{"compound": "rhombohedral CaGa2As2", "space_group": "R-3m", "method": "LDA", "calculated gap between filled and empty levels [eV]": 0.000}
{"compound": "trigonal zirconium ditelluride", "space_group": "P-3m1", "system": "freestanding sheet, layer count 1", "method": "r2SCAN", "work function [eV]": 4.92}
{"compound": "rhombohedral RbLaS2", "space_group": "R-3m", "method": "PBEsol", "calculated widest gap near the Fermi level [eV]": 2.520, "calculated gap between filled and empty levels [eV]": 2.520, "experiment": "RbLaS2 (R-3m): band gap = 3.84 eV (doped, band edge in photoluminescence excitation)"}
{"compound": "SiSn", "space_group": "R3m", "system": "Sb substituting for Sn (next to 4 Sn), 1 in 16", "method": "MACE-MPA-0 (machine-learned potential)", "substitution energy [eV]": 0.03}
{"compound": "orthorhombic Nb3WSi8", "space_group": "Immm", "system": "neutral silicon-site vacancy (site 3 of 3), 36-atom cell, chemical potentials of the pure elements", "method": "PBE", "defect formation energy [eV]": 3.06}
{"compound": "rhombohedral Zn2PBr", "space_group": "R3m", "system": "freestanding sheet, layer count 2", "method": "revPBE+D3(BJ)", "remark": "doubtful", "electron affinity [eV]": 3.90}
{"compound": "monoclinic TaNbO5", "space_group": "Pm", "system": "substitutional zirconium on the tantalum site, 1 of 4 replaced", "method": "PBE", "remark": "doubtful", "substitution energy [eV]": 0.69}
{"compound": "hexagonal beryllium selenide", "space_group": "P63mc", "system": "neutral selenium-site vacancy, in-plane strain: -3% biaxial, plane: (0001), cell size: 36 atoms, μ_Se at the Se-rich limit", "method": "MACE-MPA-0+D3(BJ) (machine-learned potential)", "defect formation energy [eV]": 3.83}
{"compound": "tetragonal potassium selenide", "space_group": "I4/mmm", "system": "neutral selenium-site vacancy, in-plane strain: +1.5% biaxial, plane: (001), cell size: 24 atoms, μ_K at the K-rich limit", "method": "LDA", "remark": "doubtful: it includes the strain energy of another functional's geometry", "defect formation energy [eV]": 0.37}
{"compound": "gallium phosphide", "method": "PBE+D4", "longitudinal speed of sound in a polycrystal [km/s]": 6.144, "transverse speed of sound in a polycrystal [km/s]": 3.586, "elastic Debye temperature [K]": 436.0, "experiment": "longitudinal speed of sound = 6.32 km/s (298 K), transverse speed of sound = 3.75 km/s, Debye temperature = 446 K (300 K)"}
{"compound": "monoclinic PbGe3STe3", "space_group": "Pm", "method": "HSE06@PBE", "calculated band gap [eV]": 0.74}
{"compound": "hexagonal molybdenum mononitride", "space_group": "P63/mmc", "system": "substitutional tin on the molybdenum site (site 1 of 2), 1 of 16 replaced", "method": "PBE", "density of states within about 0.4 eV of the Fermi level [states/eV per atom]": 0.402}
{"compound": "Si3H", "system": "sheet, with Br for the outermost H", "method": "PBEsol", "mean distance to the nearest neighbour [Å]": 2.292, "height between the outermost atoms [Å]": 11.50, "distance from a replaced site to the nearest atom of the rest of the film [Å]": 2.234}
{"compound": "tetragonal Ta3W2Cr3N4", "space_group": "P4mm", "method": "PET-OMat-S (machine-learned potential)", "energy of formation [eV per atom]": -0.61}
{"compound": "β-manganese pyrovanadate", "space_group": "C2/m", "system": "substitutional indium on the manganese site, 1 of 6 replaced", "method": "PBE", "remark": "not the ground state", "net spin moment of the cell [μB]": 26, "largest spin moment on one atom [μB]": 3.820}
{"compound": "Ga3Al2Sb5", "space_group": "R3m", "system": "(11-20) surface, 4.3 Å film", "method": "PBEsol", "ionization potential [eV]": 4.95}